Calculated properties

Crystal & Space group & System & Functional & Remark & Ionization energy [eV] & experimental value \\
\hline
2H-WS$_2$ & P6$_3$/mmc & freestanding sheet, 1-layer-thick film & DFT (LDA) & - & 5.6 & WS2 (R3m): ionisation energy 5.74 eV (film, 1 layer) \\
(11$\bar{2}$0)-oriented corundum-type In$_2$S$_3$ surface & - & 13.1 Å thick & optPBE-vdW & - & 6.4 & - \\
hafnium zirconium sulfide HfZrS$_4$ & - & freestanding sheet & r2SCAN+D3(BJ)-ATM & - & 6.8 & - \\
francium rhodium fluoride FrRhF$_6$ & R$\bar{3}$ & (11$\bar{2}$0) surface, 8.0 Å thick & DFT-r2SCAN & - & 7.7 & - \\
Cs2PaF7 & C2/c & (001) surface, 13.9 Å film & HISS & - & 10.1 & - \\
BaMgS2 & Pmmn & (010) surface, 12.5 Å film & DFT-r2SCAN & - & 4.8 & - \\
(0 1 0)-oriented AgGaSTe surface & Cc & 8.4 Å thick & DFT-HSE06 & - & 5.9 & - \\
(1 0 0)-oriented tetragonal HfO$_2$ surface & - & 7.1 Å thick & DFT-PBEsol & doubtful: the cells may differ in a second way, such as a distortion that only some of them made, so their differences needn't come from the stated change & 5.8 & - \\